Simulation summary

Calculations on alpha-sodium aluminate (+2.4% (0001) biaxial strain) with GW (G0W0 from PBEsol) yield a calculated smallest direct gap of 6.991 eV.
Calculations on an isolated sheet of NbMoS4 (in-plane uniaxial ε = -0.75%, ⊥ shortest lattice translation) with PBE yield a density of states within about 0.2 eV of the Fermi level of 0.486 states/eV per atom.
With PBE, we obtain for tetragonal TiRuIrAl (P4mm, No. 99) (uniaxially strained by +1.5% along [001]) a lowest optical phonon at the zone centre (negative if imaginary) of 135.2 cm⁻¹.
With r2SCAN, we obtain for rhombohedral CdMnTi2O6 (R-3, No. 148) (ordered, space group R-3, 100% unlike pairs) (remark: doubtful: it includes the strain energy of another functional's geometry) an energy relative to the R3 order of 4.182 meV/atom.
With EAM (force field), we obtain for orthorhombic CoPd (Cmmm, No. 65) (uniaxially strained by -1% along [001]) an energy relative to the unstrained cell of 0.332 meV/atom and a uniaxial stress, positive in tension of -0.788 GPa.
With PBEsol, we obtain for vacancy-ordered double perovskite cesium hexachloroplatinate (+0.75% (001) biaxial strain) a static dielectric constant of 5.6.
With SCAN, we obtain for K2CaC2O6 (R-3m) (-1% biaxial strain in the (0001) plane) an electron effective mass of 0.77 electron masses.
With mBJ, we obtain for monoclinic AlB2N3 (Cm, No. 8) (under 4 GPa pressure) an electron effective mass of 0.96 electron masses.
Calculations on monoclinic B6P5N (Cm, No. 8) with LDA (remark: doubtful) yield an electron effective mass of 0.35 electron masses.
With AM05, we obtain for NbAs (I41md) a bulk modulus of 177 GPa. Experimentally, it has a bulk modulus of 179.6 GPa (tetragonal, powder, 300 K, high-pressure XRD).
With LDA, we obtain for hexagonal Au2Ag (P63/mmc, No. 194) (constrained to the Au2In lattice) a calculated band gap of 0.00 eV.
With rSCAN, we obtain for orthorhombic SnPbSi2Ge4 (Fmm2, No. 42) (-3% (001) biaxial strain) a density of states within about 0.2 eV of the Fermi level of 0.028 states/eV per atom.
With PBE, we obtain for vacancy-ordered double perovskite Cs2PbCl6 (Fm-3m) (+0.75% uniaxial strain along [111]) an electron effective mass of 0.63 electron masses.
With WC, we obtain for H2PbMoO6 (R-3) a calculated band gap of 0.88 eV.
With PET-OMat-S (machine-learned potential), we obtain for cubic NiFe (Pm-3m, No. 221) a volume of 11.4 Å³ per atom. Measurements on NiFe (P4/mmm) find a volume of 11.49 Å³/atom (diffraction).
Calculations on tetragonal Zn4GeSiO8 (I-4, No. 82) (+2% [110] uniaxial strain, lateral dimensions fixed) with MACE-MPA-0+D3(BJ) (machine-learned potential) yield an energy relative to the unstrained cell of 2.634 meV/atom and a uniaxial stress, positive in tension of 3.541 GPa.
Calculations on rhombohedral bismuth scandate (BiScO3) (R3m, No. 160) with PBE yield a calculated smallest direct gap of 3.430 eV.
With PBE, we obtain for GeSi3 (P-4m2) (-1.5% biaxial strain in the (001) plane) an energy relative to the unstrained cell of 4.835 meV/atom and a mean in-plane stress, positive in tension of -2.480 GPa.
Calculations on cubic Fe3PdN (Pm-3m, No. 221) (+1.2% (001) biaxial strain) with PBE yield a density of 8.206 g/cm³, a mean distance to the nearest neighbour of 2.092 Å, a shortest distance from N to its first shell of neighbours of 1.911 Å, a longest distance from N to its first shell of neighbours of 1.952 Å and a strain normal to the (001) plane of -0.936 %.
Calculations on trigonal BaAg2O2 (P-3m1, No. 164) with AM05 yield a formation energy of -0.89 eV per atom.
With PBEsol, we obtain for β-MnO2 (P42/mnm) (-1.2% biaxial strain in the (001) plane) a density of states at the Fermi level of 0.224 states/eV per atom, an energy relative to the unstrained cell of 3.681 meV/atom and a mean in-plane stress, positive in tension of -5.579 GPa.
With PBEsol, we obtain for orthorhombic ordered Ge0.5Sn0.5O2 (Cmmm, No. 65) (uniaxially strained by +1.5% along [010]) a lattice constant a of 6.464 Å, a lattice constant b of 6.661 Å, a lattice constant c of 3.046 Å, a density of 6.465 g/cm³, a mean distance to the nearest neighbour of 1.933 Å and a shortest distance from Sn to its first shell of neighbours of 2.030 Å.
Calculations on tetragonal TaMoCo6 (P4/mmm, No. 123) with PBE yield a density of states within about 0.2 eV of the Fermi level of 0.944 states/eV per atom.
Calculations on an isolated sheet of WSeTe with PW91 yield a density of states within about 0.2 eV of the Fermi level of 0.253 states/eV per atom.
With PBEsol, we obtain for tetragonal NdLiOS (P4/nmm, No. 129) a volume of 16.0 Å³ per atom.
With PBEsol, we obtain for tetragonal silica (SiO2) (I41/amd, No. 141) (remark: doubtful: it includes the strain energy of another functional's geometry) a formation energy of -2.73 eV per atom. As measured, SiO2 (cristobalite) has a formation enthalpy of -909.5 kJ/mol (298 K).
With GFN1-xTB (tight binding), we obtain for an isolated sheet of ordered W0.5Mo0.5S2 (uniaxially strained in-plane by +6%, normal to a shortest lattice vector, remaining dimensions unchanged) a lowest optical phonon at the zone centre (negative if imaginary) of 109.5 cm⁻¹.
Calculations on InGaAlP3 (P3m1) with PBEsol yield a hole mass (harmonic mean over directions) of 0.237 m_e.
With GFN1-xTB (tight binding), we obtain for an isolated sheet of WMoS2Se2 (under an in-plane biaxial strain of +1.6%) a lowest optical phonon at the zone centre (negative if imaginary) of 56.57 cm⁻¹.
Calculations on tetragonal Ba3Zr2S4Te3 (I4mm, No. 107) (under 6 GPa pressure) with PBE yield a lattice constant a of 4.948 Å, a lattice constant c of 28.09 Å, a density of 5.340 g/cm³, a mean distance to the nearest neighbour of 2.709 Å, a shortest distance from Zr to its first shell of neighbours of 2.312 Å and a longest distance from Zr to its first shell of neighbours of 2.657 Å.
With PBE+D3(BJ), we obtain for hexagonal WSSe (P-6m2, No. 187) a lowest optical phonon at the zone centre (negative if imaginary) of 19.54 cm⁻¹.
With r2SCAN, we obtain for trigonal Cd3SeTe2 (P3m1, No. 156) (ordered, space group P3m1, 33% unlike pairs) (remark: doubtful: it includes the strain energy of another functional's geometry) a formation energy of -0.60 eV per atom.